DFT results

Crystal & Space group & System & Method & Volume per atom [Å^3/atom] & experimental value \\
\hline
MgCaSiO4 olivine & - & - & r²SCAN & 12 & volume 12.20 Å³/atom (diffraction) \\
MnPd3O6 & Cmmm & - & r2SCAN+U & 11 & - \\
cubic RhBiTe & P213, cubic & - & HSE & 23 & - \\
hexagonal SnHfSc & P63/mmc, hexagonal & - & GGA-PBEsol & 21 & - \\
rhombohedral Mo2Ba3O9 & R-3c, rhombohedral & - & r2SCAN+rVV10 & 14 & - \\
rhombohedral Al10MgO16 & R3m, rhombohedral & - & r²SCAN & 9 & - \\
monoclinic GaK3S3 & P21/c, monoclinic & - & r²SCAN & 29 & - \\
orthorhombic Co5Ge & Cmmm, orthorhombic & - & r²SCAN & 11 & - \\
orthorhombic ordered W0.5Mo0.5 & Cmmm, orthorhombic & - & r²SCAN & 16 & - \\
cubic FeWSi & F-43m, cubic & - & r²SCAN & 14 & - \\
Sc4Ge3 & I-43d & - & HSE & 20 & - \\
monoclinic Al2Si2O7 & C2/c, monoclinic & - & r²SCAN & 10 & - \\
tetragonal FeSb2O6 & P42/mnm, tetragonal & - & HSE & 11 & - \\
tetragonal Bi2CdBa & I4/mmm, tetragonal & - & r2SCAN+rVV10 & 33 & - \\
β-SrCN2 & - & - & r²SCAN & 17 & volume 17.12 Å³/atom (293 K, diffraction) \\
trigonal Sn2Rh3 & P-3m1, trigonal & - & r²SCAN & 18 & - \\
rhombohedral AgPtPd2 & R-3m, rhombohedral & - & rev-vdW-DF2 & 16 & - \\
triclinic Zn7Ba2F18 & P-1, triclinic & - & r²SCAN & 13 & volume 12.68 Å³/atom (diffraction) \\
BaErAgS3 & C2/m & - & HSE & 24 & volume 24.02 Å³/atom (diffraction) \\
tetragonal ThPd2O4 & I41/a, tetragonal & - & r²SCAN & 13 & - \\
monoclinic Sc5O6 & C2/m, monoclinic & - & r²SCAN & 12 & - \\
tetragonal Bi4Ti4Hf & I4/m, tetragonal & - & GGA-PBEsol & 23 & - \\
Zr6Fe16Si7 & I4/mmm & - & r²SCAN & 14 & - \\
orthorhombic Sn4AuCs3 & Pmmn, orthorhombic & - & r²SCAN & 44 & - \\
Ba2S3 & I41md & - & r2SCAN+rVV10 & 28 & - \\
Zn5Te4Se & I-4 & no spin & r2SCAN+rVV10 & 27 & - \\
orthorhombic Sc7Ge2Te2 & Imm2, orthorhombic & - & GGA-PBEsol & 22 & - \\
columbite Nb2NiO6 & - & - & r2SCAN+U & 11 & volume 11.09 Å³/atom (diffraction) \\
rhombohedral LiSbO3 & R-3, rhombohedral & - & optB86b-vdW & 11 & LiSbO3 (Pnna): volume 10.78 Å³/atom (diffraction) \\
cubic CrSi & P213, cubic & - & GGA-PBEsol & 12 & volume 12.33 Å³/atom (diffraction) \\
chalcopyrite BeGeAs2 & - & - & HSEsol & 19 & - \\
monoclinic HfMgLi2S4 & C2/m, monoclinic & - & r2SCAN+rVV10 & 18 & - \\